1. ScNi [Pm-3m]: DFT (PBEsol) volume 15 Å³ per atom; vs observed: volume 15.94 Å³/atom (diffraction)
2. CuSn2Zn3O6 [P4mm]: r2SCAN+rVV10 calculated band gap 0.0 eV
3. Ti2Hf3Se7Te3 [P3m1]: rSCAN density of states within about 0.4 eV of the Fermi level 0.307 states/eV per atom
4. MnN2O2 [P-3m1]: HSE06 hybrid DFT largest spin moment on one atom 3.100 μB
5. Cd2Hg2SeTe3 [P3m1]: DFT (PBEsol) (remark: without LO-TO splitting) highest zone-center phonon 166 cm⁻¹
6. UAl2 [Fd-3m], +2% uniaxial strain along [001]: PBEsol+SOC density of states within about 0.2 eV of the Fermi level 1.850 states/eV per atom, largest spin moment on one atom 1.794 μB, largest orbital moment on one atom, in size 1.645 μB
7. Sn6Ru5Co [C2/m]: r2SCAN meta-GGA bulk modulus 145 GPa
8. In3Pb7O2 [Cmmm]: DFT (PBEsol) volume 25 Å³ per atom